SnGe5Se6 (#6), (001)-plane biaxial strain: -0.5% / DFT-PBEsol / cell length a 4.010 Å / b-axis length 11.87 Å / lattice parameter c 5.691 Å / crystallographic density D_x 5.859 g/cm3 / avg. NN distance r_NN 2.665 Å / minimum first-shell coordination distance d_min of Se 2.632 Å
InAl (R-3m) / DFT-PBEsol / cell length a 3.161 Å / lattice parameter c 14.70 Å / crystallographic density D_x 5.554 g/cm3 / avg. NN distance r_NN 3.054 Å
hexagonal GeSb4Te7, (0001)-plane biaxial strain: -1% / rev-vdW-DF2 / cell length a 4.267 Å / lattice parameter c 23.85 Å / crystallographic density D_x 6.415 g/cm3 / avg. NN distance r_NN 3.023 Å / minimum first-shell coordination distance d_min of Sb 3.014 Å / maximum first-shell Sb–neighbour separation r_max 3.187 Å; vs measured: unstrained GeSb4Te7 (trigonal layered 147 phase, P-3m1): a = 4.23, c = 23.82 Å (single crystal, 300 K, powder XRD); unstrained GeSb4Te7 (trigonal, P-3m1): density 6.503 g/cm³ (calculated from lattice parameters)
Ba2SrTi3O9 (#65) / DFT-PBEsol / cell length a 5.582 Å / b-axis length 16.72 Å / lattice parameter c 3.943 Å / crystallographic density D_x 5.864 g/cm3 / avg. NN distance r_NN 2.128 Å / minimum first-shell coordination distance d_min of Sr 2.732 Å
Ga2PAs (#8), (010)-plane biaxial strain: +2.4% / DFT-PBEsol / cell length a 13.50 Å / b-axis length 3.873 Å / lattice parameter c 11.40 Å / crystallographic density D_x 4.557 g/cm3 / avg. NN distance r_NN 2.389 Å / minimum first-shell coordination distance d_min of P 2.366 Å
Bi3Sb5 (#160), (0001)-plane biaxial strain: -1.5% / DFT-PBEsol / cell length a 8.684 Å / lattice parameter c 11.53 Å / crystallographic density D_x 8.174 g/cm3 / avg. NN distance r_NN 2.945 Å / minimum first-shell coordination distance d_min of Sb 2.912 Å / maximum first-shell Sb–neighbour separation r_max 3.427 Å
Pb5Se4Te (I-4m2) / DFT-PBEsol / cell length a 4.867 Å / lattice parameter c 34.14 Å / crystallographic density D_x 6.076 g/cm3 / avg. NN distance r_NN 2.955 Å
Al4PAs3 (#25), (001)-plane biaxial strain: +2% / DFT-PBEsol / cell length a 4.062 Å / b-axis length 8.125 Å / lattice parameter c 5.500 Å / crystallographic density D_x 3.327 g/cm3 / avg. NN distance r_NN 2.433 Å / minimum first-shell coordination distance d_min of As 2.467 Å
InAl5N6 (#8) / DFT (r2SCAN) / cell length a 11.63 Å / b-axis length 3.166 Å / lattice parameter c 7.533 Å / crystallographic density D_x 4.133 g/cm3 / avg. NN distance r_NN 1.904 Å / conventional-cell β 104.8 deg
CdIn2S4 (#5) / DFT (r2SCAN) / cell length a 8.101 Å / b-axis length 11.16 Å / lattice parameter c 5.728 Å / crystallographic density D_x 4.262 g/cm3 / avg. NN distance r_NN 2.489 Å; vs measured: CdIn2S4 (spinel, Fd-3m): density 4.93 g/cm³
ZnSnO2 (#99) / PBE+D3(BJ) / cell length a 3.888 Å / lattice parameter c 4.438 Å / crystallographic density D_x 5.349 g/cm3 / avg. NN distance r_NN 2.075 Å
CaCd2As2 (#164), (0001)-plane biaxial strain: -1.5% / DFT-PBE / cell length a 4.385 Å / lattice parameter c 7.303 Å / crystallographic density D_x 5.663 g/cm3 / avg. NN distance r_NN 2.781 Å / minimum first-shell coordination distance d_min of As 2.712 Å / maximum first-shell As–neighbour separation r_max 3.058 Å; vs measured: unstrained CaCd2As2 (CaAl2Si2 type, P-3m1): a = 4.391, c = 7.184 Å (X-ray diffraction), density 5.74 g/cm³ (X-ray density, X-ray diffraction)
Sc3AlN4 (R-3m) / DFT (r2SCAN) / cell length a 3.111 Å / lattice parameter c 30.35 Å / crystallographic density D_x 4.268 g/cm3 / avg. NN distance r_NN 2.184 Å
Be2Cr (#227), at a pressure of 9 GPa / DFT (r2SCAN) / cell length a 5.844 Å / crystallographic density D_x 4.661 g/cm3 / avg. NN distance r_NN 2.185 Å / avg. NN distance at the Cr site (16 neighbors) 2.450 Å; vs measured: Be2Cr (P63/mmc) at ambient pressure: density 4.34 g/cm³ (X-ray density)
MgCd2ZnTe4 (I-4), +1% biaxial strain in the (001) plane / DFT-PBE / cell length a 6.544 Å / lattice parameter c 12.79 Å / crystallographic density D_x 5.000 g/cm3 / avg. NN distance r_NN 2.755 Å / minimum first-shell coordination distance d_min of Mg 2.817 Å / maximum first-shell Mg–neighbour separation r_max 2.817 Å
Ga4SeS3 (#156), (0001)-plane biaxial strain: +1.5% / PBE+D3(BJ) / cell length a 3.704 Å / lattice parameter c 15.45 Å / crystallographic density D_x 4.109 g/cm3 / avg. NN distance r_NN 2.401 Å / minimum first-shell coordination distance d_min of S 2.381 Å / maximum first-shell S–neighbour separation r_max 2.384 Å
WMoO6 (#25) / DFT-PBE / cell length a 3.779 Å / b-axis length 7.507 Å / lattice parameter c 4.066 Å / crystallographic density D_x 5.410 g/cm3 / avg. NN distance r_NN 1.814 Å / minimum first-shell coordination distance d_min of W 1.745 Å
FeSbO4 (#22), (100)-plane biaxial strain: +1.6% / DFT (r2SCAN) / cell length a 5.496 Å / b-axis length 5.497 Å / lattice parameter c 10.04 Å / crystallographic density D_x 5.289 g/cm3 / avg. NN distance r_NN 1.980 Å / minimum first-shell coordination distance d_min of Sb 1.963 Å; vs measured: unstrained FeSbO4 (rutile, P42/mnm): density 6 g/cm³ (powder)
BiSbSe2Te, two-dimensional crystal / DFT-PBEsol / cell length a 4.139 Å / avg. NN distance r_NN 2.886 Å / vertical distance between the top and bottom atoms 7.185 Å / minimum first-shell coordination distance d_min of Sb 2.801 Å / maximum first-shell Sb–neighbour separation r_max 3.129 Å
Ag2CO3 (P21/m), +3% biaxial strain in the (100) plane / DFT-PBEsol / cell length a 3.079 Å / b-axis length 9.872 Å / lattice parameter c 5.098 Å / crystallographic density D_x 5.994 g/cm3 / avg. NN distance r_NN 1.593 Å / minimum first-shell coordination distance d_min of Ag 2.192 Å; vs measured: Ag2CO3 (P21/m): a = 4.852, b = 9.553, c = 3.255 Å (diffraction structure refinement, on the paper's own axes); unstrained Ag2CO3 (monoclinic, P21/m): density 6.077 g/cm³ (293 K)
Sc2InAlN4 (Pmmm), at 10 GPa / DFT-PBEsol / cell length a 3.058 Å / b-axis length 4.393 Å / lattice parameter c 6.187 Å / crystallographic density D_x 5.749 g/cm3 / avg. NN distance r_NN 2.122 Å / minimum first-shell coordination distance d_min of Sc 2.144 Å
Zr8CoPd2Cd (#123) / DFT-PBE / cell length a 3.260 Å / lattice parameter c 23.06 Å
AgNiSi2O6 (C2/c) / PBE+U / cell length a 9.952 Å / b-axis length 9.151 Å / lattice parameter c 5.387 Å / conventional-cell β 110.0 deg
ScIn3N4 (#156), (0001)-plane biaxial strain: +0.8% / DFT-PBEsol / cell length a 3.557 Å / lattice parameter c 11.08 Å / crystallographic density D_x 6.091 g/cm3 / avg. NN distance r_NN 2.133 Å / minimum first-shell coordination distance d_min of N 2.083 Å / maximum first-shell N–neighbour separation r_max 2.174 Å